First-principles data

LDA run on ZnTe finished: volume = 27.1 Å³/atom; vs experiment: volume = 28.08 Å³/atom (diffraction)
GGA-PBEsol run on LiAlO2 [P41212] finished: volume = 10.5 Å³/atom; vs experiment: volume = 10.52 Å³/atom (diffraction)
rigid-ion Morse (force field) run on Ba₂SrTi₃O₉ [P4mm], (100) biaxial strain, ε = +1.5% finished: volume = 12.8 Å³/atom
PET-OMat-S (machine-learned potential) run on Li₂TaNbO₆ [Amm2], (100) biaxial strain, ε = +1.5% finished: volume = 14.7 Å³/atom
PET-MAD-S 1.6 (machine-learned potential) run on HfV2Nb2N5 [R3m] finished: volume = 10.2 Å³/atom
PBE+D3(BJ) run on HfPtS₄ [P2/m], (100) biaxial strain, ε = +0.8% finished: volume = 19.9 Å³/atom
r²SCAN run on HfZr₂TiO₈ [Cm] finished: volume = 13.5 Å³/atom
GGA-PBEsol run on PbSi2C2Sn [Imm2] finished: volume = 18.0 Å³/atom
CHGNet 0.3.0 (machine-learned potential) run on NiNbO₄ [P2/c] finished: volume = 11.2 Å³/atom
rev-vdW-DF2 run on ordered PbS₀.₅Se₀.₅ [Amm2] finished: volume = 27.4 Å³/atom
rSCAN run on InN finished: volume = 15.6 Å³/atom; vs experiment: volume = 15.39 Å³/atom (diffraction)
MACE-MPA-0 (machine-learned potential) run on TiWCo₃Al₃ [R3̄m] finished: volume = 13.2 Å³/atom
SevenNet-l3i5 (machine-learned potential) run on Pb2ZrTiO6 [Pmm2], +2.4% biaxial strain in the (001) plane finished: volume = 14.5 Å³/atom
GGA-PBEsol run on L10 ZnPd [P4/mmm] finished: volume = 13.7 Å³/atom; vs experiment: volume = 14.06 Å³/atom (diffraction)
LDA run on MgCd2ZnO4 [R3m] finished: volume = 13.6 Å³/atom
r²SCAN run on Ga6N5As [Cm] finished: volume = 12.9 Å³/atom